Computed values

1. SnGeHf2O8 [#35], under 2 GPa pressure: PET-OMat-S (machine-learned potential) volume 12 Å³ per atom
2. Lu6ZnPbC2 [#123]: DFT (PBEsol) formation energy -0.5 eV per atom
3. In6AlAs4Sb3 [#160]: PET-OMat-S (machine-learned potential) bulk modulus 43 GPa
4. CrCoSeTe [P3m1]: MACE-MPA-0 (machine-learned potential) bulk modulus 75 GPa
5. HfZr5N6 [#187]: PET-OMat-S (machine-learned potential) shear modulus (Hill average) 141.0 GPa, Young's modulus (Hill average) 352.0 GPa, elastic constant C11 445.0 GPa, elastic constant C12 139.1 GPa, elastic constant C13 113.1 GPa, elastic constant C33 476.8 GPa
6. CaPdBr6 [#148]: DFT (PBE) (remark: doubtful) mean electron effective mass 2.52 electron masses
7. HfTiSe4 [Pm]: DFT (PBE) volume 22 Å³ per atom
8. Ba2HfZrS6 [#164]: RPBE (remark: doubtful: the gap is so narrow that the bands may be crossed or inverted) computed smallest direct gap 0.124 eV
9. Pb2SSe, 2D slab: vdW-DF-cx (remark: doubtful) ionization potential 4.4 eV
10. LaInNi2O6 [#146]: DFT (PBEsol) volume 11 Å³ per atom
11. Ti3VO8 [#12]: MACE-MPA-0 (machine-learned potential) shear modulus (Hill average) 96.69 GPa, Young's modulus (Hill average) 249.4 GPa, Poisson's ratio (Hill average) 0.290, longitudinal speed of sound in a polycrystal 8.828 km/s, transverse speed of sound in a polycrystal 4.802 km/s, elastic Debye temperature 725.0 K
12. CoNiAl2 [P4/mmm], -2.4% biaxial strain in the (110) plane: DFT (PBEsol) volume 11 Å³ per atom
13. ZrTiO4 [I-4m2], -1% biaxial strain in the (001) plane: DFT (PBE) energy relative to the unstrained cell 2.130 meV/atom, mean in-plane stress, positive in tension -2.460 GPa
14. InSb [#59], (100) biaxial strain, ε = +0.5%: DFT (PBE) volume 29 Å³ per atom [expt.: unstrained InSb (F-43m): volume 33.98 Å³/atom (diffraction)]
15. InSi2TaO8 [#119]: revTPSS computed band gap 3.6 eV
16. cubic BaZrO3 [#221], (111) biaxial strain, ε = -2%: DFT (PBE) lattice constant a 4.194 Å, density 6.231 g/cm³, mean distance to the nearest neighbour 2.264 Å, shortest distance from O to its first shell of neighbours 2.097 Å, longest distance from O to its first shell of neighbours 2.097 Å, strain normal to the (111) plane 1.526 % [expt.: unstrained BaZrO3 (Pm-3m): density 6.26 g/cm³ (pycnometry); unstrained BaZrO3 (perovskite, Pm-3m): a = 4.194 Å]
17. AlSe, sheet: r2SCAN meta-GGA electron affinity 3.7 eV
18. MgZn3Se4 [#8]: SevenNet-l3i5+D3(BJ) (machine-learned potential) formation energy -0.8 eV per atom
19. alpha-CsSnI3 [Pm-3m]: r2SCAN meta-GGA shear modulus (Hill average) 8.77 GPa, Young's modulus (Hill average) 22.55 GPa, elastic constant C11 41.88 GPa, elastic constant C12 5.29 GPa, elastic constant C44 5.10 GPa
20. wurtzite HgSe, keeping the CdSe lattice: DFT (PBEsol) (remark: doubtful) elastic constant C44 9.84 GPa, Poisson's ratio (Hill average) 0.416, longitudinal speed of sound in a polycrystal 3.028 km/s, transverse speed of sound in a polycrystal 1.151 km/s, elastic Debye temperature 128.0 K [expt.: unstrained HgSe (F-43m): Poisson's ratio 0.361 (isotropic average of measured elastic constants), Debye temperature 151 K]
21. Hf3SnO8 [#25]: DFT (PBEsol) hole mass (harmonic mean over directions) 1.380 m_e
22. TaNb4N5 [#12], under 15 GPa pressure: r2SCAN meta-GGA density of states within about 0.2 eV of the Fermi level 0.340 states/eV per atom
23. MnFePtNi [#47], -1.5% [001] uniaxial strain: MACE-MPA-0 (machine-learned potential) energy relative to the unstrained cell 1.283 meV/atom, uniaxial stress, positive in tension -2.194 GPa
24. TaNb3C2N2 [I4/mmm], -1% biaxial strain in the (001) plane: SCAN density of states within about 0.2 eV of the Fermi level 0.392 states/eV per atom
25. W: DFT (PBEsol) volume 16 Å³ per atom [expt.: volume 15.85 Å³/atom (diffraction)]
26. NaZnP [#129], +3% [001] uniaxial strain: DFT (PBEsol) energy relative to the unstrained cell 2.952 meV/atom, uniaxial stress, positive in tension 1.833 GPa
27. Ta3NbO10 [Amm2], +0.5% uniaxial strain along [100]: CHGNet 0.3.0 (machine-learned potential) volume 18 Å³ per atom
28. HfSe2, 2D slab, uniaxially strained in-plane by +2.4%, normal to a shortest lattice vector: r2SCAN meta-GGA energy relative to the unstrained cell 4.931 meV/atom, uniaxial stress, positive in tension 1.687 N/m
29. CoZn [#187]: revPBE lowest optical phonon at the zone centre (negative if imaginary) 116.7 cm⁻¹
30. Cs2FI [#166], under 6 GPa pressure: DFT (PBEsol) volume 30 Å³ per atom
31. P4SeS5 [#8]: PET-MAD-S 1.6+D3(BJ) (machine-learned potential) volume 21 Å³ per atom
32. TaNbMoP3 [P3m1]: PET-OMat-S (machine-learned potential) formation energy -0.8 eV per atom